Calculated properties

Compound, Symmetry, Case, measured, Functional, Remark, Volume [Å³ per atom]
SiSbH, P3m1, -, -, PBEsol+D3(BJ), doubtful: it relaxed to a cell whose proportions differ from the given one's by over 8%, 21
CaBi2S3O, Cm, -, -, DFT-LDA, -, 24
Ge3Si2C, P3m1, -, -, DFT-LDA, -, 18
YLuAgO2, I4mm, -, -, HSE06 hybrid DFT, -, 18
MgAlGaO4, Imma, -, -, HSE06 hybrid DFT, -, 10
MoRh2Cu, Pmmm, -, -, r2SCAN+SOC, -, 14
WRu3Si4, R3, -, -, SevenNet-l3i5 (machine-learned potential), -, 14
Ga3AlP3N, Pm, -, -, TM, doubtful: the cell isn't fully relaxed, 17
OsPdAs, F-43m, -, -, SOGGA, -, 16
Eu2Cu2In, Immm, -, -, PET-OMat-S (machine-learned potential), -, 24
AgAlSe2, P-4m2, -, AgAlSe2 (I-42d): volume = 23.83 Å³/atom (diffraction), r2SCAN0, -, 24
Hg3Se2Te, Pmm2, -, -, Stillinger-Weber (force field), -, 30
Li2CaBr4, C2/m, -, -, r2SCAN+D3(BJ)-ATM, -, 28
YB2, I4/mmm, -, YB2 (P6/mmm): volume = 12.12 Å³/atom (diffraction), DFT-LDA, -, 15
NdTeSe2O, P4/nmm, -, -, SevenNet-l3i5 (machine-learned potential), -, 24
ScSbO4, Cmmm, -1% biaxial strain in the (010) plane, -, WC, -, 12